First-principles data

Within PBEsol, Ag2Al2SeS3 (space group C2) ((001) biaxial strain, ε = -3%) (remark: doubtful) is found to have a hole mass (harmonic mean over directions) of 0.596 m_e.
copper cobalt tin selenide (Cu2CoSnSe4) (space group C2) ((001) biaxial strain, ε = +3%) was studied in SevenNet-0 (machine-learned potential), where its energy relative to the unstrained cell equals 9.412 meV/atom and its mean in-plane stress, positive in tension equals 2.147 GPa.
rock-salt MgO (under uniaxial strain of -2.4% in the [111] direction) was studied in r2SCAN, where its energy relative to the unstrained cell equals 6.426 meV/atom and its uniaxial stress, positive in tension equals -8.769 GPa.
Within WC, terbium bismuth oxide (Tb2BiO2) (space group I4/mmm) ((100) biaxial strain, ε = -1.5%) is found to have a density of states within about 0.2 eV of the Fermi level of 2.343 states/eV per atom, a spin polarisation near the Fermi level of -94.45 % and a largest spin moment on one atom of 5.854 μB.
Fe (space group Fm-3m) was studied in SevenNet-l3i5 (machine-learned potential), where its longitudinal speed of sound in a polycrystal equals 4.972 km/s, its transverse speed of sound in a polycrystal equals 2.814 km/s and its elastic Debye temperature equals 423.3 K. In the lab, Fe (Im-3m) shows a longitudinal speed of sound of 5940 m/s (298 K) and a transverse speed of sound of 3.2 km/s (isotropic average). In the lab, Fe (α, Im-3m) shows a Debye temperature of 470 K.
strontium zirconium niobium oxide (Sr2ZrNbO6) (space group P4/mmm) was studied in BLYP, where its computed band gap equals 0.0 eV.
Within SCAN, KH2PO3Te (space group Cm) (+2.4% axial strain along [010] at fixed cross-section) (remark: doubtful) is found to have a hole mass (harmonic mean over directions) of 1.654 m_e.
titanium tungsten niobium carbide (TiW2NbC4) (space group Pmm2) was studied in LAK, where its density of states within about 0.2 eV of the Fermi level equals 0.503 states/eV per atom.
Within optB88-vdW, the W-Re compound W3Re (space group Pm-3n) ((001) biaxial strain, ε = -3%) is found to have a density of states within about 0.2 eV of the Fermi level of 0.774 states/eV per atom.
Within MACE-MPA-0+D3(BJ) (machine-learned potential), lanthanum yttrium oxide (LaYO3) (space group P3m1) ((10-10) biaxial strain, ε = +4.5%) is found to have a volume of 16 Å³ per atom.
Within PET-OMAD-S (machine-learned potential), B3NP2 (space group P3m1) (under uniaxial strain of +1.5% in the [11-20] direction) is found to have an energy relative to the unstrained cell of 1.921 meV/atom and a uniaxial stress, positive in tension of 4.311 GPa.
Within PBEsol+U, HFeO2 (space group P-1) (external pressure of 6 GPa) is found to have a largest spin moment on one atom of 4.199 μB. Experiment gives HFeO2 (Pnma) at ambient pressure an ordered moment of 3.8 μB (powder, for Fe, quoted from Bocquet and Kennedy).
Within HSE06@PBE, Al2PAs (space group R3m) (under uniaxial strain of +3% in the [0001] direction) is found to have a computed smallest direct gap of 2.715 eV.
Within PET-OMat-S (machine-learned potential), TaVC (space group P3m1) is found to have a volume of 12 Å³ per atom.
w-BN (space group P63mc) ((10-10) biaxial strain, ε = +2%) was studied in GFN1-xTB (tight binding), where its volume equals 6 Å³ per atom. Measurements on unstrained BN (F-43m) find a volume of 5.91 Å³/atom (diffraction).
the Pt-Mn compound PtMn3 (space group Pm-3m) was studied in PBE (remark: not the ground state), where its magnetic moment equals 0.5 μB per atom.